Simulation summary

Q: What does r²SCAN give for Na2AlInH8 in Amm2?
A: The total (electronic + ionic) dielectric constant is 7.2.

Task: estimate the r²SCAN result for AlGa3O6 in Pc.
Answer: total (electronic + ionic) dielectric constant 15.0

Q: What does r²SCAN give for trigonal CsGaPH in P3m1?
A: The total (electronic + ionic) dielectric constant is 10.3.

Task: estimate the GGA-PBEsol result for triclinic RbGaBr$_2$Cl in P-1.
Answer: total (electronic + ionic) dielectric constant 6.2

Q: What does r²SCAN give for monoclinic Mg$_3$CdO$_2$S$_2$ in C2?
A: The total (electronic + ionic) dielectric constant is 7.7.

Task: estimate the GGA-PBEsol result for tetragonal MgO in P4$_2$/mnm.
Answer: total (electronic + ionic) dielectric constant 5.8
In experiments on MgO (phase not stated), the static permittivity is 9.65 (298 K, at 100 Hz).

Task: estimate the GGA-PBEsol result for monoclinic Ba$_2$AlIn$_3$Se$_4$Te$_4$ in Pm.
Answer: total (electronic + ionic) dielectric constant 12.3

Task: estimate the r2SCAN+D3(BJ) result for cubic LiZrIrSn in F-43m.
Answer: total (electronic + ionic) dielectric constant 26.3

Task: estimate the GAM result for Ag4TiTe4 in I-42m (remark: doubtful).
Answer: total (electronic + ionic) dielectric constant 12.6

Q: What does GGA-PBEsol give for orthorhombic LuTaO$_4$ in Cmcm (in the LuVO$_4$ lattice)?
A: The total (electronic + ionic) dielectric constant is 14.3.
When unstrained LuTaO4 (M'-type fergusonite, P2/a, P2/c) is measured, the static permittivity is 16.2 (ceramic, 300 K, infrared reflectivity fit).

Q: What does r2SCAN+D3(BJ)-ATM give for rhombohedral RbClF$_6$ in R-3m?
A: The total (electronic + ionic) dielectric constant is 8.7.

Task: estimate the GGA-PBEsol result for rhombohedral MgCd$_5$Te$_6$ in R3 (remark: doubtful).
Answer: total (electronic + ionic) dielectric constant 10.6

Task: estimate the GGA-PBEsol result for monoclinic CaMg$_5$Se$_6$ in C2/m (under an applied pressure of 2 GPa).
Answer: total (electronic + ionic) dielectric constant 15.7

Q: What does GGA-PBEsol give for orthorhombic Sc$_2$WN$_4$ in Fddd (remark: doubtful)?
A: The total (electronic + ionic) dielectric constant is 33.6.

Task: estimate the GGA-PBEsol result for cubic MgSiF$_6$ in Fm-3m.
Answer: total (electronic + ionic) dielectric constant 4.3

Task: estimate the r2SCAN+D3(BJ)-ATM result for monoclinic K$_3$BP$_2$ in C2/c.
Answer: total (electronic + ionic) dielectric constant 8.1

Q: What does r²SCAN give for orthorhombic CaCdHf$_2$O$_6$ in Imm2?
A: The total (electronic + ionic) dielectric constant is 33.6.

Q: What does GGA-PBEsol give for Cd5S4Se in R3m (remark: doubtful)?
A: The total (electronic + ionic) dielectric constant is 10.3.

Task: estimate the GGA-PBEsol result for monoclinic Cs$_2$Pb$_2$STe$_2$ in C2/m (remark: doubtful).
Answer: total (electronic + ionic) dielectric constant 15.1

Q: What does GGA-PBEsol give for Sr4As2ClBr in P2/m (+2% biaxial strain in the (100) plane)?
A: The total (electronic + ionic) dielectric constant is 15.8.

Task: estimate the GGA-PBEsol result for LuNbO4 in P4/nbm.
Answer: total (electronic + ionic) dielectric constant 25.1
When LuNbO4 (C2/c) is measured, the static permittivity is 17.4 (ceramic, microwave frequency (GHz)).

Task: estimate the r²SCAN result for tetragonal LuSeF in P4/nmm.
Answer: total (electronic + ionic) dielectric constant 17.8

Task: estimate the r²SCAN result for rhombohedral Mg$_2$TiSnO$_6$ in R3.
Answer: total (electronic + ionic) dielectric constant 14.2

Q: What does GGA-PBEsol give for ferroelectric LiNbO$_3$?
A: The total (electronic + ionic) dielectric constant is 38.6.
Measurements on it find a static permittivity of 28 (single crystal, along polar axis).

Q: What does r²SCAN give for orthorhombic Na$_3$HF$_2$ in Immm (+0.8% axial strain in the [001] direction)?
A: The total (electronic + ionic) dielectric constant is 5.7.

Q: What does r²SCAN give for NaCl-type MgTe (remark: doubtful)?
A: The total (electronic + ionic) dielectric constant is 23.2.
As measured, MgTe (β, wurtzite, P63mc) has a static permittivity of 6.1.

Q: What does GGA-PBEsol give for Cs2RbInF6 in R-3?
A: The total (electronic + ionic) dielectric constant is 9.5.

Task: estimate the r2SCAN+D4 result for tetragonal SrCu$_2$O$_2$ in I4$_1$/amd.
Answer: total (electronic + ionic) dielectric constant 13.3

Q: What does r²SCAN give for Au2AsPO8 in C2 (+2.4% uniaxial strain along [010])?
A: The total (electronic + ionic) dielectric constant is 5.8.

Q: What does r2SCAN+D4 give for tetragonal Cs$_2$AlGaF$_8$ in I4/mmm?
A: The total (electronic + ionic) dielectric constant is 6.9.

Q: What does GGA-PBEsol give for trigonal KHf$_2$N$_3$ in P-3m1?
A: The total (electronic + ionic) dielectric constant is 29.8.

Task: estimate the GGA-PBEsol result for trigonal SrInP in P3m1 (remark: doubtful).
Answer: total (electronic + ionic) dielectric constant 17.5